MACE-MPA-0 (machine-learned potential) gives YInN2 (P3m1) (remark: without LO-TO splitting) a highest Γ-point phonon frequency of 480 1/cm.

DFT (r2SCAN) gives tetragonal RbO2 (I4/mmm, no. 139) a density of states N(E) averaged over approximately EF ± 0.2 eV of 1.859 states/eV per atom, an average Fermi velocity of 1.061 10⁵ m/s, a free-carrier plasma energy averaged over all directions of 2.088 eV, an intraband plasma frequency ωp (E ∥ ab) of 1.527 eV, a bare c-axis plasma frequency ωp,c of 2.902 eV and a ρ0λ averaged over transport directions of 13.51 10⁻¹⁶ Ω m².

Experiment gives unstrained AuGa2 (Fm-3m) a resistivity of 12.9 μΩ cm (293 K, quoted from Jan and Pearson). DFT-PBEsol predicts that fluorite-type AuGa2 (under uniaxial strain of +1.5% in the [001] direction) has an intrinsic resistivity at 300 K of 9.6 uOhm cm.

r²SCAN+D3(BJ) predicts that tetragonal Ta2AgAl5 (P4/mmm, no. 123) has a calculated bandgap energy of 0.00 eV.

As measured, NaNCO (R3m) has a formation enthalpy of -405 kJ/mol (298.15 K, critically evaluated thermochemical data). WC gives rhombohedral NaNCO (R3m, no. 160) an E_f of -0.95 eV/atom.

In the lab, CoSi2 (fluorite, Fm-3m) at ambient pressure shows a resistivity of 15 μΩ cm (298 K, approximate). DFT-PBEsol predicts that fluorite-type CoSi2 (Fm-3m) (at 20 GPa) has an intrinsic resistivity at 300 K of 7.0 uOhm cm.

PET-MAD-S 1.6+D3(BJ) (machine-learned potential) predicts that ZnTe (-3.6% biaxial strain parallel to (001), zero out-of-plane strain) has a strain energy per atom of 26.86 meV atom⁻¹ and a mean in-plane stress (negative in compression) of -4.603 GPa.

PBE0 gives tetragonal YLuNi2Sb2 (P-4m2, no. 115) (remark: doubtful: it includes the strain energy of another functional's geometry) an E_mix (ref. LuNiSb and YNiSb, both F-43m) of 1.613 meV atom⁻¹.

In the lab, FeAs2 (Pnnm) shows a volume of 15.24 Å³/atom (diffraction). DFT-PBEsol predicts that FeAs2 (Pnnm) has a V/N of 14.7 Å3/atom.

PBEsol+SOC predicts that cubic Na2S (remark: doubtful) has a directional harmonic mean hole mass ⟨1/mh*⟩⁻¹ of 0.964 m_0.

GW (G0W0@PBE) gives GeSi3 (P3m1) (+1.6% biaxial strain in the (0001) plane, other dimensions held) a calculated bandgap energy of 0.84 eV.

DFT-PBE predicts that trigonal Hf2TaC2N (P-3m1, no. 164) has a density of states N(E) averaged over approximately EF ± 0.2 eV of 0.248 states/eV per atom.